First-principles data

Task: estimate the DFT-PBEsol result for Zr2HfSnTe8 [P2/m].
Answer: calculated bandgap energy 0.00 eV

Task: estimate the rSCAN result for KScHf2O6 [Amm2] (P = 15 GPa).
Answer: directionally averaged hole effective mass (harmonic mean) 1.669 m0

Q: What does DFT-PBE give for BaTiPCl [R3m] (on the lattice of BaHfPCl)?
A: The ⟨v_F⟩ is 1.298 10⁵ m/s.

Q: What does LAK give for Ba2ZrTiO6 [Pmm2] (under uniaxial strain of -0.75% in the [001] direction)?
A: The electron effective mass m* is 1.79 m0.

Task: estimate the DFT-PBEsol result for a two-dimensional (2D) nanosheet of ordered W0.5Mo0.5S2 (in-plane uniaxial ε = +6%, ⊥ shortest lattice translation, other dimensions kept constant).
Answer: lowest Γ-point phonon frequency excluding acoustic modes (imaginary reported as negative) 130.3 cm^-1

Task: estimate the SevenNet-0 (machine-learned potential) result for HfTaNb2C4 [P-6m2] (-2.25% uniaxial strain along [0001]).
Answer: volume 13.5 A^3/atom

Q: What does DFT-PBEsol give for Ge3C [P-4m2]?
A: The volume is 16.8 A^3/atom.

Task: estimate the vdW-DF result for FeCoSi4 [R-3m].
Answer: volume 13.6 A^3/atom

Task: estimate the PBE+D3(BJ) result for beta-bismuth monoiodide [C2/m] (under uniaxial strain of +1% in the [100] direction).
Answer: volume 39.6 A^3/atom
In the lab, unstrained BiI (C2/m) shows a volume of 39.78 Å³/atom (diffraction).

Q: What does DFT (r2SCAN) give for rock-salt lead(II) selenide?
A: The volume is 29.5 A^3/atom.
As measured, it has a volume of 28.45 Å³/atom (120 K, diffraction).

Task: estimate the PBEsol+D3(BJ) result for zinc-blende indium(III) antimonide.
Answer: volume 34.0 A^3/atom
When InSb (F-43m) is measured, the volume is 34.12 Å³/atom (diffraction).

Task: estimate the DFT-PBEsol result for fcc magnesium metal.
Answer: density 1.778 g/cm3, mean nearest-neighbour distance 3.178 angstrom, lattice parameter a 4.495 angstrom and shortest Mg nearest-neighbor distance 3.178 angstrom
Experimentally, Mg (HCP, P63/mmc) has a density of 1.74 g/cm³ (298 K).

Q: What does LAK give for Sc2YGa2N5 [R3m] (remark: doubtful: it includes the strain energy of another functional's geometry)?
A: The E_f is -1.20 eV/atom.

Q: What does PET-MAD-S 1.6 (machine-learned potential) give for Sr2MgWO6 (strontium magnesium tungstate) [P4/mcc]?
A: The ω_max(Γ) of the simulation cell is 865.2 cm^-1 and the relative energy vs. I4/m ordering is 107.8 meV/atom.

Q: What does MACE-MPA-0 (machine-learned potential) give for CsMn2P2 [I4/mmm] (+1.6% biaxial strain in the (001) plane, other dimensions held)?
A: The E_strain is 4.402 meV/atom and the average in-plane stress (tensile positive) is 1.990 GPa.

Task: estimate the DFT-PBEsol result for TiMoN2 [Pmm2] (remark: without LO-TO splitting).
Answer: ω_max(Γ) 628 cm^-1